Simulation summary

formula	space group	functional	bulk modulus [GPa]	experiment
Zn3Si2O7	C2221	r2SCAN	103	-
trigonal Mg3Sb2	P-3m1	r2SCAN+rVV10	47	bulk modulus 38 GPa (trigonal CaAl2Si2-type, 300 K, equation of state fit to powder XRD)
MnPdPt2O6	Cccm	r2SCAN+U	191	-
Ti2O3(TeO3)	P21/c	r2SCAN+rVV10	61	-
rhombohedral Mo3C2	R-3c	r2SCAN	312	-
cubic PdSiSe	P213	r2SCAN+rVV10	124	-
Cd2AsI	I-42d	r2SCAN	32	-
triclinic Sn2GeRuS4	P1	r2SCAN	68	-
rhombohedral Tl3SbS3	R3m	r2SCAN+rVV10	25	-
LiNd2O3	Immm	r2SCAN	144	-
tetragonal BeAl2CSe2	I-4m2	r2SCAN	100	-
monoclinic BaNd2MnSeS4	C2/m	r2SCAN	61	-
orthorhombic Li2SnWN4	Pmn21	r2SCAN	87	-
monoclinic LuS2	P21/c	r2SCAN	89	-
rhombohedral NbSi2AsP3	R3m	r2SCAN+rVV10	50	-
Ag2MgF8	P21/c	r2SCAN	33	-